Ca2Zn2SiGe (P-6m2)
functional: LDA
elastic stiffness constant C$_{33}$: 63.45 GPa
elastic stiffness constant C$_{44}$: 44.05 GPa
VRH Poisson's ratio: 0.194
longitudinal wave velocity of the polycrystalline aggregate: 5.350 km s⁻¹
shear sound speed (polycrystalline): 3.297 km s⁻¹
Debye temperature Θ$_D$ from the average sound velocity: 398.7 K

L12 Ni$_3$Sn, -0.8% axial strain in the [001] direction
functional: PET-OMAD-S (machine-learned potential)
softest optical mode frequency at q = 0 (negative if unstable): 145.9 cm-1

cubic PdPtSi (F$\bar{4}$3m, cubic)
functional: PET-OMAD-S (machine-learned potential)
compression modulus: 196 GPa

MgTe (F-43m), +2% uniaxial strain along [110]
functional: AM05
mean atomic volume: 34.7 A^3/atom
measured: unstrained MgTe (P63mc): volume 32.42 Å³/atom (diffraction)

monoclinic Ge$_3$S$_4$Se$_2$ (C2/m, monoclinic)
functional: r2SCAN+D3(BJ)
remark: without LO-TO splitting
top zone-centre optical mode: 375 cm-1

orthorhombic Cr$_4$N (Cmmm, orthorhombic)
functional: MACE-MPA-0 (machine-learned potential)
remark: without LO-TO splitting
top zone-centre optical mode: 617 cm-1

Ba2CuO3 (Immm), +0.75% biaxial strain in the (001) plane
functional: MACE-MPA-0 (machine-learned potential)
elastic strain energy: 0.797 meV per atom
average in-plane stress (tensile positive): 0.957 GPa

L11 PtCu (R$\bar{3}$m, rhombohedral)
functional: N12-SX
calculated band gap: 0.00 eV

cubic NbCoSi (F$\bar{4}$3m, cubic), +3% axial strain in the [111] direction
functional: PET-OMat-S (machine-learned potential)
mean atomic volume: 15.2 A^3/atom

Li2CrOBr5 (Cm)
functional: PBEsol
E$_{form}$: -1.20 eV per atom

hexagonal SiGe (P$\bar{6}$m2, hexagonal), at 1.5 GPa
functional: PBEsol on HSE06 bands + spin-orbit coupling
hole mobility parallel to c at T = 300 K: 2285 cm²/Vs

monoclinic RaCaBr$_4$ (C2/m, monoclinic)
functional: r2SCAN+D4
mean high-frequency relative permittivity: 3.197
static refractive index n(0) averaged over directions: 1.788

tetragonal ordered Rb0.5K1.5S (P-4m2)
functional: PBEsol
average electron effective mass: 0.35 m0

trigonal CdHgS$_2$ (P3m1, trigonal)
functional: MS2
remark: doubtful: it includes the strain energy of another functional's geometry
E$_{form}$: -0.36 eV per atom

tetragonal In$_2$AlGaS$_4$ (I$\bar{4}$2m, tetragonal)
functional: HSE06
E$_{form}$: -0.74 eV per atom

tetragonal Sr$_3$Al$_2$O$_6$ (I4/mmm, tetragonal), +1.6% equibiaxial strain in (001), other strain components zero
functional: PET-OMAD-S+D3(BJ) (machine-learned potential)
elastic strain energy: 6.841 meV per atom
average in-plane stress (tensile positive): 5.285 GPa

rhombohedral CaCu$_4$As$_2$ (R$\bar{3}$m, rhombohedral)
functional: optB88-vdW
mean density of states in a window of roughly ±0.2 eV centred on E$_F$: 0.202 states/eV per atom

tetragonal SrPt$_2$ZnIn (I$\bar{4}$m2, tetragonal)
functional: PET-OMAD-S (machine-learned potential)
compression modulus: 94 GPa

Na3TeF (Pm-3m), -0.8% biaxial strain in the (001) plane
functional: LDA
softest optical mode frequency at q = 0 (negative if unstable): 117.6 cm-1

rhombohedral SrMg$_2$Zn$_2$Ga$_2$ (R$\bar{3}$m, rhombohedral)
functional: r2SCAN
ρ(300 K): 17.2 μΩ·cm

rhombohedral Li$_4$AgCl$_5$ (R3m, rhombohedral), -2% axial strain in the [1$\bar{1}$00] direction
functional: PBEsol
remark: without LO-TO splitting
top zone-centre optical mode: 421 cm-1

orthorhombic SnSi$_3$O$_8$ (Pmmm, orthorhombic), in the GeSi$_3$O$_8$ lattice
functional: B3LYP
calculated band gap: 6.72 eV

cubic Sc$_6$In$_2$O (Fm$\bar{3}$m, cubic)
functional: HSEsol
calculated band gap: 0.00 eV

rhombohedral HgGa$_4$As$_4$Se (R3m, rhombohedral)
functional: rSCAN
remark: doubtful: it includes the strain energy of another functional's geometry
E$_{form}$: -0.41 eV per atom

Ba2Cu2STeSe (Cm), -1% biaxial strain in the (001) plane
functional: r2SCAN
calculated band gap: 1.20 eV

tetragonal HfAlSe (P4/nmm, tetragonal)
functional: vdW-DF3-opt2
E$_{form}$: -0.80 eV per atom

rhombohedral PbCdSe$_2$ (R$\bar{3}$m, rhombohedral), +2% [0001] uniaxial strain, lateral dimensions fixed
functional: GW (G0W0 from r2SCAN)
calculated band gap: 0.99 eV

tetragonal Mg$_2$SiGeP$_4$ (I$\bar{4}$, tetragonal)
functional: SG4
E$_{form}$: -0.31 eV per atom

NiAuPb2 (P-3m1), -3.6% biaxial strain in the (10-10) plane
functional: vdW-DF2
remark: doubtful
elastic strain energy: 13.03 meV per atom

orthorhombic ZrIrCu (Cmcm, orthorhombic), at 20 GPa
functional: HSE06
softest optical mode frequency at q = 0 (negative if unstable): 93.18 cm-1

tetragonal BaMnGa$_2$Ge (P4/mmm, tetragonal), ε$_{biax}$ = -1.2% in the (100) plane
functional: MACE-MPA-0 (machine-learned potential)
elastic strain energy: 3.072 meV per atom
average in-plane stress (tensile positive): -1.887 GPa

triclinic Ga$_3$As$_3$Te$_4$Se$_2$ (P$\bar{1}$, triclinic)
functional: LDA
E$_{form}$: -0.11 eV per atom